DFT results

GFN1-xTB (tight binding) run on Ga₄AlInN₆ [R3], -1% biaxial strain parallel to (11-20) finished: energy relative to the unstrained structure = 1.532 meV per atom, average in-plane stress (tensile positive) = -1.862 GPa
r²SCAN+rVV10 run on C₁₂H₁₂N₂Te₂ [P-1], [001] axis strained uniaxially by -1.5% finished: cell volume per atom = 11.2 Å³ per atom [experiment: unstrained C12H12N2Te2 (P-1): volume = 11.63 Å³/atom (93 K, diffraction)]
PET-OMat-S (machine-learned potential) run on TiMo2 [P63/mmc] finished: softest optical mode frequency at q = 0 (negative if unstable) = 103.1 cm-1
DFT (PBEsol) run on TiNiAl₆ [C2] finished: electronic DOS in a window of about ±0.4 eV centered on the Fermi energy = 0.416 states/eV per atom, relative energy taking the C2/m atomic ordering with 50% unlike-species pairs as zero = -24.44 meV per atom
r²SCAN+D3(BJ) run on ordered W₀.₇₅Mo₀.₂₅Se₁.₅Te₀.₅ [Pmm2] finished: lattice constant a = 3.359 Å, b = 13.41 Å, c-axis lattice parameter = 5.811 Å, density = 8.735 g cm⁻³, mean NN distance = 2.561 Å
DFT (PBEsol) run on magnesium scandium selenide [P-42m] finished: total (electronic + ionic) dielectric constant = 8.9
MACE-MPA-0 (machine-learned potential) run on Rh6MnCuGa8 [I4/mmm] finished: cell volume per atom = 14.0 Å³ per atom
HSE06+D3(BJ) run on C₁₂H₁₂Cl₄N₂Pd [P-1] finished: theoretical direct band gap = 2.422 eV
WC run on Co2Pd2GeSi [P4mm] (remark: doubtful: it includes the strain energy of another functional's geometry) finished: formation enthalpy = -0.12 eV atom⁻¹
DFT (PBEsol) run on KLaO₂ [P6₃/mmc], same cell size and shape as KYO₂ finished: electron effective mass = 0.84 m₀
r2SCAN meta-GGA run on PtNi₂Sn₄ [R-3m] finished: lattice constant a = 4.161 Å, c-axis lattice parameter = 26.81 Å, density = 9.754 g cm⁻³, mean NN distance = 2.629 Å
r²SCAN+D3(BJ) run on PTeF₃ [Pmn2₁], P = 8 GPa finished: cell volume per atom = 15.7 Å³ per atom
HSE06 hybrid DFT run on Ti₆CuTeSe [P-6] finished: theoretical electronic band gap = 0.00 eV
MACE-MPA-0 (machine-learned potential) run on ZrFeRhGa [F-43m] finished: longitudinal wave velocity of the polycrystalline aggregate = 5.307 km s⁻¹, transverse elastic wave velocity in the polycrystal = 2.710 km s⁻¹, θ_D^el = 366.0 K
DFT (PBEsol) run on TiMoRu2 [P4/mmm] finished: cell volume per atom = 14.2 Å³ per atom
DFT (PBEsol) run on Nb3Mn2Ag [P4/mmm] (remark: without LO-TO splitting) finished: highest optical phonon frequency at Γ = 283 cm-1
r2SCAN meta-GGA run on ordered Hf₀.₁₂₅Ti₀.₈₇₅O₂ [P1], [001] axis strained uniaxially by +1% finished: cell volume per atom = 11.1 Å³ per atom
HSE06 hybrid DFT run on kyanite (Al2SiO5) [P-1], -3.6% biaxial strain in the (100) plane finished: theoretical electronic band gap = 8.15 eV [experiment: unstrained Al2SiO5 (kyanite, P-1): band gap = 9.4 eV (300 K, normal-incidence specular reflectance)]
DFT (PBEsol) run on MnPt2Sb [I4/mmm] finished: magnetization M = 0.98 μB/atom
HSE06+D3(BJ) run on 1T-niobium disulphide, P = 2 GPa finished: theoretical electronic band gap = 0.00 eV [experiment: NbS2 (phase not stated) at ambient pressure: band gap = 0 eV (a metal, no gap)]
r2SCAN meta-GGA run on RaSrSTe [R3m] finished: cell volume per atom = 36.9 Å³ per atom
DFT (PBEsol) run on La₃YIn₄ [P4/mmm], [100] axis strained uniaxially by +3% finished: cell volume per atom = 28.5 Å³ per atom
MACE-MPA-0 (machine-learned potential) run on ilmenite-type zinc metatitanate finished: cell volume per atom = 10.7 Å³ per atom
r2SCAN meta-GGA run on CoFe [Pnma] finished: theoretical electronic band gap = 0.00 eV [experiment: CoFe (phase not stated): band gap = 0 eV (metallic, no gap)]